formula; space group; system; method; remark; volume [Å³/atom]; experiment
Fe3In4 intermetallic; C2/m; -; PBEsol; -; 18.2; -
AgCu3Zn4 intermetallic; P4/mmm; +0.75% strain applied along the [001] axis; r2SCAN; -; 13.3; -
Ge2N2O; Cmc21; +0.75% uniaxial strain along [100]; PET-MAD-S 1.6 (machine-learned potential); -; 13.8; unstrained Ge2N2O (Cmc21): volume 13.68 Å³/atom (diffraction)
aluminum gallium nitride AlGaN2; P3m1; P3m1 ordering, 12% unlike pairs; PBEsol; -; 10.9; -
beta-brass (CuZn); Pm-3m; -; LDA; -; 11.7; volume 12.77 Å³/atom (diffraction)
rhombohedral double perovskite Ba2BiTaO6; -; at 12 gigapascals; CHGNet 0.3.0 (machine-learned potential); -; 15.0; -
zirconium iridium bismuth antimonide Zr6IrBiSb; P-62c; -; PET-OMat-S (machine-learned potential); -; 22.4; -
Ni2BC; Cc; -; PET-OMat-S (machine-learned potential); -; 8.3; -
CeAu2In; Fm-3m; -; r2SCAN; -; 22.5; volume 22.28 Å³/atom (diffraction)
Ga3Al5PAs7; Pm; +1.6% uniaxial strain along [001]; HSE06; -; 22.8; -
calcium vanadium oxide Ca3V2O6; R-3c; -; MACE-MPA-0 (machine-learned potential); -; 12.3; -
WMo2S2Te4; P3m1; +2% strain applied along the [11-20] axis; rev-vdW-DF2; -; 23.6; -
Cr2OSBr2; Pmmn; -; rVV10; -; 20.6; -
cadmium tungsten nitride CdWN2; P63/mmc; -; MACE-MPA-0 (machine-learned potential); doubtful: it relaxed to a cell whose proportions differ from the given one's by over 8%; 12.3; -
Ru2Ni4CoCu intermetallic; C222; -; PBEsol; -; 11.2; -
α-SnSe; Pnma; +1.5% uniaxial strain along [001]; rev-vdW-DF2; -; 27.5; unstrained SnSe (Fm-3m): volume 27.27 Å³/atom (diffraction)